First-principles data

formula & space group & case & method & remark & result & experimental value \\
\hline
monoclinic ordered Sn0.125Ge0.125Si0.75 & Cm & - & optB86b-vdW & - & calculated E_g (direct) 0.575 eV & - \\
2H-ScCuO2 & - & -2% uniaxial strain along [0001] & DFT-LDA & - & calculated E_g (direct) 2.378 eV & unstrained ScCuO2 (3-layer polytype, R-3m): optical gap = 3.88 eV (powder, UV-vis absorption spectra) \\
LiMgGaO3 & Imm2 & on the lattice of LiMgInO3 & HSE06 hybrid DFT & - & calculated E_g (direct) 4.122 eV & - \\
rhombohedral barium hexafluorostannate & R-3m & +2% uniaxial strain along [11-20], other dimensions held & DD-RSH-CAM+SOC & - & calculated E_g (direct) 11.86 eV & - \\
orthorhombic HfSnGe2O8 & Cmmm & - & r2SCAN meta-GGA & - & calculated E_g (direct) 2.542 eV & - \\
monoclinic Hg3NI3 & Pm & - & r2SCAN meta-GGA & - & calculated E_g (direct) 0.277 eV & - \\
Y2O2Te & I4/mmm & - & DFT-LDA & - & calculated E_g (direct) 2.226 eV & - \\
Cd4S3Se & P-4m2 & - & DD-RSH-CAM & - & calculated E_g (direct) 2.400 eV & - \\
CsCu3Se2 & P-3m1 & - & HSE06 hybrid DFT & - & calculated E_g (direct) 2.620 eV & - \\
wurtzite boron phosphide & - & +1% uniaxial strain along [11-20] & GFN1-xTB (tight binding) & - & calculated E_g (direct) 2.554 eV & BP (F-43m): smallest direct gap = 4.25 eV (film, photo- and electroreflectance) \\
Ag2CdGeSe3Te & Cm & - & HSE06 hybrid DFT & - & calculated E_g (direct) 0.709 eV; hole eff. mass (directional harmonic avg.) 0.233 m₀ & - \\
KAu2PSe4 & I222 & at 3 GPa & evGW0@r²SCAN & - & calculated E_g (direct) 1.487 eV & - \\
orthorhombic ordered InTe0.5S0.5 & Pmn21 & +2% uniaxial strain along [001], other dimensions held & DFT-LDA & - & calculated E_g (direct) 1.092 eV & - \\
tetragonal LiSbTe2 & P4mm & - & sX-LDA & doubtful: the gap is so narrow that the bands may be crossed or inverted & calculated E_g (direct) 0.059 eV & - \\
trigonal bismuth sulfobromide & P3m1 & - & r²SCAN+D3(BJ) & - & calculated E_g (direct) 2.048 eV & BiSBr (Pnma): smallest direct gap = 2.25 eV (nanostructure, optical absorption) \\
PbCdSnTe3 & P3m1 & - & HSE06 hybrid DFT & doubtful & calculated E_g (direct) 0.913 eV & - \\
rhombohedral ordered AlP0.5Sb0.5 & R3m & at 2 GPa & GGA-PBEsol & - & calculated E_g (direct) 0.467 eV & - \\
GaAlTeS & P3m1 & -2.4% biaxial strain in the (0001) plane, other dimensions held & HSE06+D3(BJ) & - & calculated E_g (direct) 1.613 eV & - \\
tetragonal NaH2N & P-421m & -1.5% biaxial strain in the (001) plane, other dimensions held & HSE06+D3 & - & calculated E_g (direct) 4.165 eV; strain energy per atom 1.282 meV/atom; mean biaxial stress (tension positive) -1.150 GPa & - \\
rhombohedral Sb2S2Se & R-3m & - & ωB97X & - & calculated E_g (direct) 5.532 eV & Sb2S2Se (alloy, Pnma): band gap = 1.42 eV (film, optical transmission) \\
rhombohedral Ba2SrW2O9 & R-3m & - & HSE06 hybrid DFT & - & calculated E_g (direct) 4.147 eV & - \\
rhombohedral TiSn3S7Se & R3m & - & r2SCAN meta-GGA & - & calculated E_g (direct) 0.814 eV & - \\
Ga5As2Sb3 & Imm2 & - & GW (G0W0@r²SCAN) & - & calculated E_g (direct) 0.849 eV & - \\
tetragonal strontium molybdate & I41/amd & on the lattice of BaMoO4 & HSEsol & - & calculated E_g (direct) 5.383 eV & - \\